## NiMn (R-3m)
DFT (LDA) results
volume: 10 Å³/atom
measured: NiMn (P4/mmm): volume = 11.89 Å³/atom (diffraction)

## Mn2SbPb (P-6m2), +2% (0001) biaxial strain
PET-OMat-S (machine-learned potential) results
E_strained − E_unstrained: 6.322 meV/atom
⟨σ_∥⟩ (tension positive): 2.345 GPa

## rutile tin(IV) oxide (P4_2/mnm)
DFT (r2SCAN) results
effective mass of electrons: 0.22 mₑ
measured: electron mass = 0.3 m_e (density-of-states)

## NaNbO2S (P4/mmm), at 5 GPa
BLYP results
remark: doubtful
effective mass of electrons: 0.23 mₑ

## SnSi4Ge5 (I-4m2)
B3LYP results
calculated bandgap: 1.4 eV

## Mo3NbTaTi (Cmm2)
DFT-PBE results
density of states within about 0.2 eV of the Fermi energy: 0.894 states/eV per atom

## Sn4Cu (Ccce)
DFT-PBEsol results
density of states within about 0.2 eV of the Fermi energy: 0.429 states/eV per atom

## ReWS4 (P-3m1)
BLYP results
remark: doubtful: it includes the strain energy of another functional's geometry
ΔH_f: -0.4 eV atom⁻¹

## AlBNP (Cm)
TPSS results
density of states within about 0.2 eV of the Fermi energy: 0.128 states/eV per atom

## Sn2SSe (R-3m), lattice parameters set to Ge2SSe values
DFT-PBEsol results
mean nearest-neighbour distance: 2.703 Å
⟨d⟩ from the Sn site to its 6 NNs: 2.726 Å

## ZrHfGe2O8 (I-4)
PBEsol+U results
effective mass of electrons: 0.78 mₑ

## Zn4HfSiO8 (I-4)
DFT-PBEsol results
ΔH_f: -2.1 eV atom⁻¹

## TaW3 (Cmmm)
PET-OMAD-S (machine-learned potential) results
volume: 16 Å³/atom

## TiCo2Hg (Fm-3m), on the lattice of TiCo2Sn
DFT-PBEsol results
Fermi velocity averaged over the Fermi surface: 2.703 10⁵ m/s
maximum site-projected spin moment: 0.000 Bohr magnetons

## Sb2S3 (diantimony trisulfide) (R-3m)
HSE06@PBE results
calculated bandgap: 0.6 eV
measured: Sb2S3 (orthorhombic): band gap = 1.7 eV (0 K, approximate)

## Al3Sc2Y2N7 (R-3m)
PET-MAD-S 1.6 (machine-learned potential) results
volume: 11 Å³/atom